Calculated properties

[vdW-DF-cx] Na3As-type Li3P: hole mass (harmonic mean over directions) = 0.664 m_e
[DFT-PBEsol] HfTeH2 (space group R3m): elastic constant C33 = 218.4 GPa, elastic constant C44 = 43.70 GPa, Poisson's ratio (Hill average) = 0.234, longitudinal speed of sound in a polycrystal = 4.412 km/s, transverse speed of sound in a polycrystal = 2.600 km/s, elastic Debye temperature = 360.3 K
[DFT-HSE06] MnCo2Sn (space group Fm-3m), -1.5% [110] uniaxial strain: net magnetic moment = 1.86 μB/atom; vs experiment: unstrained MnCo2Sn (Fm-3m): saturation moment per atom = 1.225 μB (polycrystal, 4.2 K, magnetisation at 70 kOe)
[vdW-DF2] Ga2Te2Se (space group Cm): volume = 34.2 Å³/atom
[r2SCAN+rVV10] Mn4ZnAl (space group Cmmm): density of states within about 0.2 eV of the Fermi level = 0.821 states/eV per atom
[DFT-HSE06] NbRh2 (space group Cmmm): elastic Debye temperature = 414.2 K
[DFT (LDA)] MgZn2S2Se (space group Imm2): mean electron effective mass = 0.16 m_e
[DFT-PBEsol] TaTiMo10 (space group P-1): bulk modulus = 260 GPa